* Sb2S3 (#43): r²SCAN (remark: doubtful: it relaxed to a cell whose proportions differ from the given one's by over 8%) cell volume per atom 28 Å³/atom; vs lab value: Sb2S3 (Pnma): volume 24.16 Å³/atom (diffraction)
* BGaAlP3 (#156): GGA-PBEsol K0 100 GPa
* YLaO2 (#166): r²SCAN C44 42.46 GPa, Poisson's ratio (Voigt–Reuss–Hill average) 0.308, vL (polycrystal) 5.524 km/s, S-wave velocity of the polycrystalline material 2.908 km/s, Debye temperature from elastic constants 351.5 K
* AgNaS (#216): PBEsol+D3(BJ) mh* (harmonic average over directions) 0.220 m_e, polycrystalline shear modulus in the Voigt-Reuss-Hill approximation 26.64 GPa, Hill Young's modulus EH 69.82 GPa, C11 95.18 GPa, C12 44.53 GPa
* In4GaSb5 (Imm2): vdW-DF-cx (remark: doubtful: it includes the strain energy of another functional's geometry) ΔEf 0.0 eV/atom
* PtAgCu (P3m1): r²SCAN phonon-limited basal-plane resistivity at room temperature 3.593 uOhm cm, ρph(300 K) along c 4.665 uOhm cm, dimensionless electron–phonon coupling λel-ph 0.179, electronic MFP λe (T = 300 K) 25.74 nm
* Al4GaAs5 (#82): GFN1-xTB (tight binding) K0 65 GPa
* B3N2P (#44), (100)-plane biaxial strain: +3.6%: SOGGA11 calculated band-gap energy 0.0 eV
* TaHf2Se4Te2 (#156), uniaxially strained by -0.5% along [1-100]: HSE06+D3(BJ) electronic density of states near the Fermi level (within about 0.2 eV) 0.299 states/eV per atom, E_strained − E_unstrained 0.164 meV per atom, uniaxial stress (tension positive) -0.482 GPa
* Li2O (Pnma), +2.4% biaxial strain in the (001) plane, other dimensions held: vdW-DF3-opt1 E_strained − E_unstrained 5.197 meV per atom, mean in-plane stress σ∥ (positive = tensile) 4.415 GPa
* ZnGaInO4 (#160): r²SCAN unit cell dimension a 3.319 angstrom, lattice parameter c 25.81 angstrom, ρ 6.351 g/cm³, average distance from each atom to its closest neighbor 1.986 angstrom; vs lab value: ZnGaInO4 (amorphous): density 5.9 g/cm³ (film, X-ray reflectivity)
* RuMnP4 (#10): MACE-MPA-0 (machine-learned potential) lowest optical-branch frequency at the BZ center (negative for an imaginary mode) 146.6 1/cm
* CoIrSc2 (#225): LAK cell volume per atom 17 Å³/atom
* Au2Hf (#139): DFT-LDA K0 193 GPa
* BiNa2Cs (#59), uniaxially strained by -1.5% along [010]: r²SCAN lowest optical-branch frequency at the BZ center (negative for an imaginary mode) 36.59 1/cm
* Sr2Pd3Ge (R-3m): HSEsol cell volume per atom 20 Å³/atom
* Y2ScInN4 (Cmmm), -1% uniaxial strain along [010]: HSE calculated direct gap Eg,dir 1.889 eV, E_strained − E_unstrained 1.118 meV per atom, uniaxial stress (tension positive) -2.577 GPa
* La6N4SeS (C2/m): GGA-PBEsol ΔEf -1.7 eV/atom
* CoSnCl5F (P1), at 1 GPa: PET-OMat-S (machine-learned potential) (remark: without LO-TO splitting) ω_max(Γ) 382 1/cm
* elpasolite LuNaCs2F6: SG4 ΔEf -3.2 eV/atom
* NbW4Ta2 (#166): GGA-PBEsol cell volume per atom 16 Å³/atom
* HfCu2 (P6/mmm): HSE (remark: without LO-TO splitting) ω_max(Γ) 226 1/cm
* r-BN (R3m), at 1 GPa: PBEsol on HSE06 bands with spin–orbit coupling electron mobility (directional average, 300 K) 273.8 cm² V⁻¹ s⁻¹, electron mobility (⊥ c, 300 K) 321.8 cm² V⁻¹ s⁻¹, electron mobility μe in the c direction at room temperature 177.7 cm² V⁻¹ s⁻¹, one-third of the trace of the hole mobility tensor at room temperature 140.2 cm² V⁻¹ s⁻¹, in-plane (ab) hole mobility at room temperature 194.7 cm² V⁻¹ s⁻¹, hole mobility along the c axis at room temperature 31.32 cm² V⁻¹ s⁻¹; vs lab value: BN (cubic, F-43m): hole mobility 500 cm²/(V s) (5e+18 carriers per cm³, Hall mobility, p-type); BN (cubic, F-43m) at ambient pressure: electron mobility 200 cm²/(V s) (300 K), hole mobility 500 cm²/(V s) (300 K)
* Cu2CaP (#119): TM electronic density of states near the Fermi level (within about 0.2 eV) 0.499 states/eV per atom, Fermi-surface average of vF 3.887 10⁵ m/s
* MgScRu (P-62m): r²SCAN cell volume per atom 18 Å³/atom
* NiMn2Cr (#123): MEAM (force field) (remark: without LO-TO splitting) ω_max(Γ) 288 1/cm
* SnHf2Ba3O9 (#164): PET-OMAD-S (machine-learned potential) K0 158 GPa
* Ti3Sn (Pm-3m): HSE (remark: without LO-TO splitting) ω_max(Γ) 259 1/cm
* Al4Ir2MoNb (#115): GGA-PBEsol cell volume per atom 15 Å³/atom
* MoCrLa2O8 (#5), uniaxially strained by +2% along [001]: HSE cell volume per atom 14 Å³/atom
* Cs2AuBr (R-3m): GGA-PBEsol ΔEf -1.0 eV/atom
* Ag4NaBr5 (#139), (001) biaxial strain, ε∥ = +1.6%, ε⊥ = 0: GGA-PBEsol E_strained − E_unstrained 3.385 meV per atom, mean in-plane stress σ∥ (positive = tensile) 1.382 GPa